HSE03 predicts that a sheet of SnGePCl (+2.25% biaxial strain in its plane) has a calculated lowest direct bandgap of 1.621 eV.
MACE-MPA-0 (machine-learned potential) predicts that t-ZrO$_2$ ((110)-plane biaxial strain: -3.6%, cell clamped out of plane) has a strain energy of 46.30 meV atom⁻¹ and an average in-plane normal stress (+ tensile, − compressive) of -19.45 GPa.
DFT-PBE predicts that Al4HfNbC5 [R3m] has a density of states within about 0.4 eV of the Fermi energy of 0.198 states/eV per atom.
PBE+D3(BJ) predicts that VSnTe4 [P-3m1] has an E$_{form}$ of -0.15 eV per atom.
DFT-r2SCAN gives Na3SbO4 [P-43n] (+1% biaxial strain in the (111) plane) a volume per atom of 14.9 Å³/atom. Measurements on unstrained Na3SbO4 (P2/c) find a volume of 12.21 Å³/atom (diffraction).
MS2 gives trigonal VZrHfN$_3$ [P$\bar{3}$m1] (P$\bar{3}$m1 atomic arrangement with 0% mixed pairs) a density of states within about 0.4 eV of the Fermi energy of 0.525 states/eV per atom.
DFT (LDA) gives hexagonal BN [P$\bar{6}$m2] (starting from the P$\bar{6}$m2 structure) a volume per atom of 8.7 Å³/atom. Experimentally, BN (F-43m) has a volume of 5.91 Å³/atom (diffraction).
SevenNet-0 (machine-learned potential) predicts that hexagonal AlIn$_2$N$_3$ [P6$_3$mc] has a K$_0$ of 142 GPa.
DFT-PBEsol gives full-Heusler Co2ZrGa [Fm-3m] a density of states within about 0.2 eV of the Fermi energy of 0.476 states/eV per atom, an average Fermi velocity of 2.962 10⁵ m/s, a degree of spin polarisation around E$_F$ of 60.95 %, a shear modulus (VRH average) of 76.93 GPa, an isotropic Young's modulus in the Voigt–Reuss–Hill (VRH) scheme of 202.5 GPa and a C11 of 263.2 GPa.
DFT-PBE predicts that rhombohedral CdMgS$_2$ [R$\bar{3}$m] (-1.5% isotropic strain within the (0001) plane) has a lowest q = 0 optical phonon frequency ν$_{opt}$ (minus sign if imaginary) of 110.2 cm^-1, a one-third of the trace of the high-frequency dielectric tensor of 6.867 and a n$_{avg}$ (long-wavelength limit, mean over directions) of 2.620.
EAM (force field) gives rhombohedral AlTi$_2$Co [R3m] (remark: doubtful: it relaxed to a cell whose proportions differ from the given one's by over 8%) a shear modulus (VRH average) of 36.28 GPa, an isotropic Young's modulus in the Voigt–Reuss–Hill (VRH) scheme of 96.98 GPa, a C11 of 171.4 GPa, a C12 of 79.12 GPa, a C13 of 58.87 GPa and a C33 of 158.0 GPa.
PET-OMAD-S (machine-learned potential) predicts that Sb2Te3 [C2/c] has a volume per atom of 30.9 Å³/atom. Experiment gives Sb2Te3 (R-3m) a volume of 31.97 Å³/atom (302 K, diffraction).
TPSS predicts that 8H-ZnS [P63mc] has a calculated lowest direct bandgap of 2.365 eV. In experiments on it, the band gap is 3.83 eV (8H).
PET-MAD-S 1.6 (machine-learned potential) gives orthorhombic Sn$_3$Si$_5$Ge$_8$ [Pmm2] a volume per atom of 24.0 Å³/atom.
DFT-PBEsol gives monoclinic AlScGa$_4$N$_6$ [Cm] (uniaxially strained by -3.6% along [001]) a calculated band-gap energy of 2.42 eV.
DFT-r2SCAN predicts that hexagonal NbTa$_2$N$_3$ [P$\bar{6}$] has a volume per atom of 11.4 Å³/atom.
HSE06@PBE predicts that monoclinic ZrHfO$_4$ [P2$_1$] ((001)-plane biaxial strain: +2.4%, cell clamped out of plane) has a calculated band-gap energy of 5.87 eV.
DFT-PBEsol predicts that orthorhombic Bi$_8$AuPd [C222] (-3% isotropic strain within the (100) plane) has a volume per atom of 27.5 Å³/atom.
DFT-PBE predicts that YAl3O6 [C2/m] (-3.6% biaxial strain in the (001) plane, other dimensions held) has a calculated lowest direct bandgap of 5.003 eV.
DFT-PBEsol predicts that orthorhombic FeLi$_3$N$_2$ [Ibam] (uniaxially strained by -0.5% along [010]) has a net magnetization of 0.12 μB/atom.
DFT-PBE gives tetragonal Hg$_2$SSe [P$\bar{4}$m2] (+0.5% isotropic strain within the (001) plane) an a of 4.359 Å, a lattice parameter c of 6.097 Å, a crystal density of 7.343 g/cm3, an average nearest-neighbor distance of 2.639 Å, a shortest Hg–X distance (X in the first shell) of 2.618 Å and a longest Hg bond length in the first coordination shell of 2.702 Å.
DFT-r2SCAN gives orthorhombic Al$_2$GaAsSb$_2$ [Imm2] a lowest q = 0 optical phonon frequency ν$_{opt}$ (minus sign if imaginary) of 69.72 cm^-1.
PET-OMat-S (machine-learned potential) gives a 2D form of GeSb$_2$S$_4$ a mean 2D Young's modulus of 69.72 N/m.
DFT-PBE predicts that monoclinic Sn$_2$CuCd$_3$O$_8$ [Pm] (remark: doubtful: it includes the strain energy of another functional's geometry) has an E$_{form}$ of -1.12 eV per atom.